Computed values

- orthorhombic AgAlLi2N2 (Pmn21, #31), at 6 GPa: PET-OMat-S (machine-learned potential) volume 10 Å^3/atom
- rhombohedral KLiNbO6Ta (R3, #146): GGA-PBEsol volume 13 Å^3/atom
- orthorhombic Co2CuNi (Pmm2, #25): vdW-DF-C09 volume 11 Å^3/atom
- trigonal AlGaP2 (P3m1, #156): GGA-PBEsol volume 20 Å^3/atom
- BiAsSe2Te (R3m): PET-MAD-S 1.6+D3(BJ) (machine-learned potential) volume 27 Å^3/atom
- rhombohedral AlAs3In4N2 (R3m, #160): GGA-PBE volume 22 Å^3/atom
- rhombohedral AlO6ScY2 (R3, #146): GGA-PBE volume 12 Å^3/atom
- rhombohedral N6Nb5Zr (R32, #155), +3% biaxial strain in the (10-10) plane: PET-MAD-S 1.6 (machine-learned potential) volume 11 Å^3/atom
- hexagonal Mn2SeTe (P-6m2, #187), at 3 GPa: GGA-PBEsol volume 24 Å^3/atom
- trigonal CdMgS2 (P3m1, #156), at 2 GPa: SevenNet-l3i5 (machine-learned potential) volume 24 Å^3/atom
- orthorhombic Co3RuSi8 (Cmmm, #65): GGA-PBE volume 13 Å^3/atom
- cubic Ni3O4 (Fd-3m, #227), +2% biaxial strain in the (001) plane: r²SCAN volume 9 Å^3/atom
- orthorhombic AlAs4B3 (Imm2, #44): GFN1-xTB (tight binding) (remark: doubtful: it relaxed to a cell whose proportions differ from the given one's by over 8%) volume 17 Å^3/atom
- AlB2-type CaSi2 (P6/mmm, #191): rVV10 volume 21 Å^3/atom; vs experimental value: CaSi2 (P-3m1): volume 22.25 Å³/atom (diffraction)
- monoclinic BrClPt (Cc, #9), +1.5% biaxial strain in the (010) plane: rev-vdW-DF2 volume 26 Å^3/atom
- rhombohedral GaSSeTl (R3m, #160): r²SCAN volume 23 Å^3/atom
- rhombohedral Al4NiPt3 (R3, #146), +1.2% biaxial strain in the (0001) plane: GGA-PBEsol volume 14 Å^3/atom
- monoclinic MgO6Zn5 (Cm, #8), +2.4% uniaxial strain along [001]: rigid-ion Morse (force field) volume 12 Å^3/atom
- CuAu-ordered GaInP2: r²SCAN volume 23 Å^3/atom
- YBCO (YBa2Cu3O7), -1% biaxial strain in the (001) plane: PET-MAD-S 1.6 (machine-learned potential) volume 13 Å^3/atom; vs experimental value: unstrained YBa2Cu3O7 (Pmmm): volume 13.24 Å³/atom (diffraction)
- orthorhombic B7N8Sb (Amm2, #38): rev-vdW-DF2 volume 10 Å^3/atom
- tetragonal CCo3Fe3Ga2 (P4mm, #99), at 3 GPa: GGA-PBE volume 11 Å^3/atom
- orthorhombic CSi7 (Amm2, #38): PET-OMat-S (machine-learned potential) volume 18 Å^3/atom
- tetragonal perovskite NO2SrTa: MACE-MPA-0 (machine-learned potential) volume 13 Å^3/atom
- hexagonal Cl3La: GGA-PBE volume 27 Å^3/atom
- 8H-SiC (P63mc), +3% biaxial strain in the (0001) plane: GFN1-xTB (tight binding) volume 12 Å^3/atom; vs experimental value: unstrained SiC (8-layer polytype, P63mc): volume 10.34 Å³/atom (diffraction)
- Rh (Fm-3m): SCAN volume 13 Å^3/atom; vs experimental value: volume 13.75 Å³/atom (diffraction)
- monoclinic Ni3PtSi4 (Pm, #6), at 5 GPa: GGA-PBE volume 13 Å^3/atom
- hexagonal C2TaTi3 (P63/mmc, #194): PET-OMat-S (machine-learned potential) volume 13 Å^3/atom
- SnGeS4 (I-4), +0.8% uniaxial strain along [100]: MACE-MPA-0 (machine-learned potential) volume 27 Å^3/atom
- trigonal N8Nb2Ti3W3 (P3m1, #156), +1% biaxial strain in the (0001) plane: PET-OMAD-S (machine-learned potential) volume 10 Å^3/atom
- tetragonal Cu4S4Ti (I-42m, #121): GGA-PBEsol volume 17 Å^3/atom